Q: What does PET-MAD-S 1.6 (machine-learned potential) give for RbAgS (space group P4/nmm)?
A: The elastic modulus C44 is 12.87 GPa, the νH is 0.292, the longitudinal acoustic velocity (polycrystalline average) is 3.129 km/s, the speed of sound (shear waves, polycrystal) is 1.695 km/s and the elastic-constant Debye temperature TD is 191.1 K.

Q: What does SevenNet-l3i5 (machine-learned potential) give for Mn3Co3GaPb (space group P4mm)?
A: The elastic modulus C44 is 97.49 GPa.

Measurements on Pd (Fm-3m) find a C44 of 71.7 GPa (single crystal), a Poisson's ratio of 0.393 (polycrystal, 291 K, cast), a longitudinal speed of sound of 4540 m/s (fcc, 293 K), a transverse speed of sound of 1900 m/s (fcc) and a Debye temperature of 274 K (compiled low-temperature limit).
Task: estimate the DFT-LDA result for Pd (palladium).
Answer: elastic modulus C44 85.86 GPa, νH 0.390, longitudinal acoustic velocity (polycrystalline average) 4.965 km/s, speed of sound (shear waves, polycrystal) 2.112 km/s and elastic-constant Debye temperature TD 294.4 K

Task: estimate the PET-OMat-S (machine-learned potential) result for TiSiC₂ (space group P3m1).
Answer: elastic modulus C44 52.99 GPa, νH 0.297, longitudinal acoustic velocity (polycrystalline average) 9.023 km/s, speed of sound (shear waves, polycrystal) 4.851 km/s and elastic-constant Debye temperature TD 706.7 K

Q: What does r2SCAN+rVV10 give for ZrHg₃ (space group Pm3̄m)?
A: The elastic modulus C44 is 48.18 GPa, the νH is 0.368, the longitudinal acoustic velocity (polycrystalline average) is 3.205 km/s, the speed of sound (shear waves, polycrystal) is 1.464 km/s and the elastic-constant Debye temperature TD is 177.3 K.

Task: estimate the PET-OMAD-S+D3(BJ) (machine-learned potential) result for In₂PCl (space group R3m).
Answer: elastic modulus C44 9.41 GPa and νH 0.333

Task: estimate the MACE-MPA-0 (machine-learned potential) result for ilmenite-type magnesium metastannate (space group R3̄).
Answer: elastic modulus C44 66.80 GPa

Q: What does PET-OMat-S (machine-learned potential) give for ordered Mg₀.₅Zn₀.₅Se (space group P3m1)?
A: The elastic modulus C44 is 16.52 GPa.

Q: What does PET-OMat-S (machine-learned potential) give for TaZrC (space group P3m1)?
A: The elastic modulus C44 is 46.54 GPa, the νH is 0.310, the longitudinal acoustic velocity (polycrystalline average) is 5.084 km/s, the speed of sound (shear waves, polycrystal) is 2.667 km/s and the elastic-constant Debye temperature TD is 356.5 K.

Task: estimate the PET-MAD-S 1.6 (machine-learned potential) result for TaNbN2 (space group P3m1).
Answer: elastic modulus C44 44.83 GPa, νH 0.379, longitudinal acoustic velocity (polycrystalline average) 5.781 km/s, speed of sound (shear waves, polycrystal) 2.552 km/s and elastic-constant Debye temperature TD 365.1 K

Q: What does PET-OMAD-S (machine-learned potential) give for ordered In₀.₂Sc₀.₈N (space group R3̄m)?
A: The elastic modulus C44 is 110.1 GPa, the νH is 0.230, the longitudinal acoustic velocity (polycrystalline average) is 8.350 km/s, the speed of sound (shear waves, polycrystal) is 4.942 km/s and the elastic-constant Debye temperature TD is 723.6 K.

Q: What does MACE-MPA-0 (machine-learned potential) give for KBiHf₂O₆ (space group P4/mmm)?
A: The elastic modulus C44 is 39.85 GPa, the νH is 0.328, the longitudinal acoustic velocity (polycrystalline average) is 5.532 km/s, the speed of sound (shear waves, polycrystal) is 2.797 km/s and the elastic-constant Debye temperature TD is 386.7 K.

Q: What does MACE-MPA-0 (machine-learned potential) give for SrAl2SnO6 (space group P4/mmm) (remark: doubtful: the cell is unstable against strain in DFT)?
A: The elastic modulus C44 is 34.90 GPa.

Experimentally, InN (P63mc) has a nanoindentation hardness of 8.8 GPa (295 K, nanoindentation on the basal faces) and a Debye temperature of 660 K (298 K). Experimentally, InN (P63mc) has a C44 of 55 GPa (film, grazing-incidence inelastic x-ray scattering).
Q: What does GGA-PBE give for wurtzite InN (space group P63mc)?
A: The elastic modulus C44 is 45.91 GPa, the νH is 0.311, the empirically predicted hardness HV is 7.855 GPa, the longitudinal acoustic velocity (polycrystalline average) is 5.377 km/s, the speed of sound (shear waves, polycrystal) is 2.817 km/s and the elastic-constant Debye temperature TD is 369.8 K.

Q: What does DFT-LDA give for Na₃N (sodium nitride) (space group P6₃/mmc) (remark: doubtful: the cell is unstable against strain in DFT)?
A: The elastic modulus C44 is 14.83 GPa and the νH is 0.391.

Task: estimate the SevenNet-l3i5 (machine-learned potential) result for Sr₂Ag₅Cd₅ (space group P6̄m2).
Answer: elastic modulus C44 13.22 GPa

Q: What does PET-OMat-S (machine-learned potential) give for Mn₃Rh₃Sn₂ (space group P4mm)?
A: The elastic modulus C44 is 80.47 GPa.

Task: estimate the MACE-MPA-0 (machine-learned potential) result for SnSi7C8 (space group P3m1).
Answer: elastic modulus C44 114.0 GPa, νH 0.221, empirically predicted hardness HV 21.20 GPa, longitudinal acoustic velocity (polycrystalline average) 10.15 km/s, speed of sound (shear waves, polycrystal) 6.077 km/s and elastic-constant Debye temperature TD 893.9 K

Task: estimate the PET-OMAD-S (machine-learned potential) result for TaNb₂CN₂ (space group P6̄m2).
Answer: elastic modulus C44 154.9 GPa, νH 0.251, longitudinal acoustic velocity (polycrystalline average) 7.093 km/s, speed of sound (shear waves, polycrystal) 4.089 km/s and elastic-constant Debye temperature TD 610.2 K

As measured, W (Im-3m) has a C44 of 151.4 GPa (bcc, single crystal, 298 K), a Poisson's ratio of 0.28 (polycrystal, 295 K), a longitudinal speed of sound of 5.22 km/s (polycrystal, 295 K), a transverse speed of sound of 2870 m/s (bcc) and a Debye temperature of 310 K (3-layer polytype, calorimetric, fitted where Cm = half of 3R).
Q: What does DFT-LDA give for W (space group Im-3m)?
A: The elastic modulus C44 is 152.9 GPa, the νH is 0.298, the longitudinal acoustic velocity (polycrystalline average) is 5.331 km/s, the speed of sound (shear waves, polycrystal) is 2.857 km/s and the elastic-constant Debye temperature TD is 381.5 K.

Q: What does PET-OMat-S+D3(BJ) (machine-learned potential) give for In₃GaAl₂P₆ (space group P3m1)?
A: The elastic modulus C44 is 32.41 GPa, the νH is 0.283, the empirically predicted hardness HV is 5.639 GPa, the longitudinal acoustic velocity (polycrystalline average) is 5.574 km/s, the speed of sound (shear waves, polycrystal) is 3.067 km/s and the elastic-constant Debye temperature TD is 358.9 K.

Experimentally, InAs (F-43m) has a Poisson's ratio of 0.3, a longitudinal speed of sound of 4.35 km/s, a transverse speed of sound of 2.35 km/s and a Debye temperature of 248 K. Experimentally, InAs (zinc blende, F-43m) has a microindentation hardness of 330 kgf/mm², or 3.24 GPa (20 g load, PMT-3 microhardness tester).
Q: What does GGA-PBE give for wurtzite indium arsenide (space group P6₃mc)?
A: The elastic modulus C44 is 20.52 GPa, the νH is 0.282, the empirically predicted hardness HV is 3.697 GPa, the longitudinal acoustic velocity (polycrystalline average) is 3.917 km/s, the speed of sound (shear waves, polycrystal) is 2.158 km/s and the elastic-constant Debye temperature TD is 230.5 K.

Q: What does MACE-MPA-0 (machine-learned potential) give for wurtzite AlAs (space group P63mc)?
A: The elastic modulus C44 is 29.12 GPa.

Task: estimate the Stillinger-Weber (force field) result for CdZn₂S₂Te (space group P3m1).
Answer: elastic modulus C44 26.31 GPa

Task: estimate the PET-OMat-S (machine-learned potential) result for Hf₂Zr₃Ga (space group P6̄m2).
Answer: elastic modulus C44 41.53 GPa

Q: What does PET-OMat-S (machine-learned potential) give for HfCrN₂ (space group P3m1)?
A: The elastic modulus C44 is 46.68 GPa, the νH is 0.338, the longitudinal acoustic velocity (polycrystalline average) is 4.807 km/s, the speed of sound (shear waves, polycrystal) is 2.378 km/s and the elastic-constant Debye temperature TD is 340.2 K.

Q: What does GGA-PBE give for BaCd₂Sb₂ (space group P3̄m1)?
A: The elastic modulus C44 is 10.47 GPa.

Q: What does GGA-PBE give for ordered YPtAs₀.₅Sb₀.₅ (space group R3m) (remark: doubtful)?
A: The elastic modulus C44 is 33.70 GPa, the νH is 0.338, the longitudinal acoustic velocity (polycrystalline average) is 4.026 km/s, the speed of sound (shear waves, polycrystal) is 1.994 km/s and the elastic-constant Debye temperature TD is 233.7 K.

Q: What does r2SCAN meta-GGA give for L12 Ni3Pt (space group Pm-3m)?
A: The elastic modulus C44 is 110.3 GPa, the maximum site-projected spin moment is 0.899 μ_B, the νH is 0.317, the longitudinal acoustic velocity (polycrystalline average) is 5.188 km/s, the speed of sound (shear waves, polycrystal) is 2.687 km/s and the elastic-constant Debye temperature TD is 392.3 K.

Q: What does SevenNet-l3i5 (machine-learned potential) give for ordered CaCd₀.₅Zn₀.₅O₂ (space group P4/mmm)?
A: The elastic modulus C44 is 62.17 GPa, the νH is 0.285, the longitudinal acoustic velocity (polycrystalline average) is 6.346 km/s, the speed of sound (shear waves, polycrystal) is 3.478 km/s and the elastic-constant Debye temperature TD is 489.8 K.

Task: estimate the SevenNet-l3i5 (machine-learned potential) result for TiSiO₄ (titanium orthosilicate) (space group I4₁md).
Answer: elastic modulus C44 139.9 GPa, νH 0.279, longitudinal acoustic velocity (polycrystalline average) 9.735 km/s, speed of sound (shear waves, polycrystal) 5.388 km/s and elastic-constant Debye temperature TD 848.5 K

Task: estimate the MACE-MPA-0 (machine-learned potential) result for SbSi2TaO8 (space group I-4m2).
Answer: elastic modulus C44 60.52 GPa, νH 0.348, longitudinal acoustic velocity (polycrystalline average) 6.998 km/s, speed of sound (shear waves, polycrystal) 3.379 km/s and elastic-constant Debye temperature TD 499.0 K